formula, space group, system, method, remark, result, experimental value
4H-SnS2, -, -, rev-vdW-DF2, -, onset of strong absorption (10 per μm) 2.053 eV; reflectance at 589 nm 32.86 %; refractive index at 589 nm 3.605; extinction coefficient at 589 nm 0.521; refractive index at 193 nm 1.908; extinction coefficient at 193 nm 2.814, "SnS2 (CdI2 type, P-3m1): refractive index 2.72 (single crystal, at 2100 nm, in the basal plane, 300 K, reflectivity)"
Cs2NaZnF6, Fm-3m, +1% biaxial strain in the (111) plane, HSE03+SOC, -, calculated band gap 0.00 eV, -
rhombohedral YTlB2O6, No. 148, -, RPA@r²SCAN, -, formation energy -2.56 eV per atom, -
trigonal strontium bismuth oxide SrBi2O6, No. 162, under uniaxial strain of +3% in the [11-20] direction, DFT (PBEsol), -, "median energy of the optical transitions 6.592 eV; energy relative to the unstrained cell 4.867 meV/atom; uniaxial stress, positive in tension 3.434 GPa", -
Fe4Pt4Ni, I4/mmm, at 16 GPa, DFT (r2SCAN), -, net magnetic moment 1.57 μB per atom, -
trigonal BaFeTeO6, No. 149, -, PET-OMat-S+D3(BJ) (machine-learned potential), -, elastic constant C44 31.69 GPa; Poisson's ratio (Hill average) 0.413; longitudinal speed of sound in a polycrystal 4.702 km/s; transverse speed of sound in a polycrystal 1.806 km/s; elastic Debye temperature 246.1 K, -
Hf2ZrSnS8, P-1, C2/m order, rev-vdW-DF2, -, volume 22.5 Å³ per atom, -
AgCu2S2O10, C2/m, at 7.5 GPa, AM05, -, calculated band gap 0.00 eV, -
tetragonal BeNa2GeS4, No. 82, -, DFT (r2SCAN), -, formation energy -1.05 eV per atom, -
monoclinic C6H16ClIN2Zn, No. 15, at a pressure of 1 GPa, r²SCAN+D4, -, volume 9.9 Å³ per atom, "C6H16ClIN2Zn (C2/c) at ambient pressure: volume 10.90 Å³/atom (100 K, diffraction)"
tetragonal intermetallic Gd2AgZn, No. 123, +2% biaxial strain parallel to (001), DFT (PBEsol), -, strain normal to the (001) plane -2.362 %, -
orthorhombic magnesium titanium oxide MgTi2O4, No. 63, -, MS-PBEl, -, calculated band gap 0.00 eV, -
cubic Kr, No. 225, at a pressure of 3 GPa, HSE06+BSE, -, binding energy of the lowest direct exciton 1.065 eV; energy of the lowest bright exciton 7.874 eV; refractive index at 589 nm with excitons 1.661, "Kr (fcc, Fm-3m) at ambient pressure: exciton binding energy 1.53 eV (Wannier series Rydberg, fitted for n >= 2); Kr (solid, Fm-3m) at ambient pressure: refractive index 1.367 (at 589 nm, 67 K)"
L12 YPd3, Pm-3m, -, hybrid DFT (HSE06), -, density of states within about 0.4 eV of the Fermi level 0.258 states/eV per atom, -
monoclinic intermetallic Ta4TiFe, No. 12, -, DFT (r2SCAN), -, mean distance from the Ti site to its 8 nearest neighbours 2.801 Å, -
MoIr7, P-6m2, on the lattice of MoCo7, DFT (PBEsol), -, bulk modulus 1205 GPa, -
monoclinic silver palladium mercury chloride Ag2PdHg2Cl8, No. 12, -, r²SCAN+rVV10, -, hole mass (harmonic mean over directions) 1.059 m_e, -
CuAgZnBr4, P1, P1 order with 67% unlike pairs, DFT (LDA), -, mean electron effective mass 0.24 electron masses, -
cubic P4SiSe8, No. 216, -, SevenNet-0 (machine-learned potential), without LO-TO splitting, highest zone-center phonon frequency 387 cm⁻¹, -
orthorhombic Ba2TiSTe2Se, No. 71, -, PET-MAD-S 1.6 (machine-learned potential), -, volume 30.6 Å³ per atom, -
monoclinic intermetallic FePd2Ni, No. 10, -, DFT (r2SCAN), -, density of states within about 0.2 eV of the Fermi level 0.724 states/eV per atom; mean Fermi velocity 3.925 10⁵ m/s; spin polarisation near the Fermi level -63.89 %; largest spin moment on one atom 3.275 μB, -
trigonal magnesium cadmium telluride Mg4CdTe5, No. 156, -, DFT (PBEsol), -, mean electron effective mass 0.16 electron masses, -
Pd2In3, P-3m1, -, DFT (PBEsol), -, density of states within about 0.2 eV of the Fermi level 0.287 states/eV per atom, -
tetragonal intermetallic CoAg6Al, No. 123, +2.25% biaxial strain parallel to (001), LDA (VWN), -, net magnetic moment 0.00 μB per atom, -
cubic intermetallic TiFe4Zn, No. 216, -, PET-OMat-S (machine-learned potential), -, bulk modulus 145 GPa, -
triclinic C18H4F4N4Se4, No. 2, using the C18H4F4N4S4 cell parameters, r²SCAN+D3(BJ), -, calculated smallest direct gap 1.462 eV, -
orthorhombic intermetallic La2Ni2Au, No. 65, -0.8% biaxial strain parallel to (001), vdW-DF-C09, -, density of states within about 0.2 eV of the Fermi level 0.802 states/eV per atom, -
cubic Fr2TeCl6, No. 225, +2.4% biaxial strain parallel to (110), DFT (r2SCAN), -, "median energy of the optical transitions 7.228 eV; energy relative to the unstrained cell 1.867 meV/atom; mean in-plane stress, positive in tension 0.484 GPa", -
monoclinic silver zinc gallium selenide AgZnGaSe3, No. 8, -, HSEsol, -, calculated smallest direct gap 0.991 eV, -
FeCo2Pb, Fm-3m, -, SCAN, -, net magnetic moment 1.50 μB per atom, -
Hg7S2Te5, R3m, at 0.5 GPa, DFT (PBEsol), -, volume 31.6 Å³ per atom, -
orthorhombic potassium sulfide K2S3, No. 36, under uniaxial strain of +1.6% in the [100] direction, DFT (PBEsol), -, "energy relative to the unstrained cell 0.587 meV/atom; uniaxial stress, positive in tension 0.494 GPa", -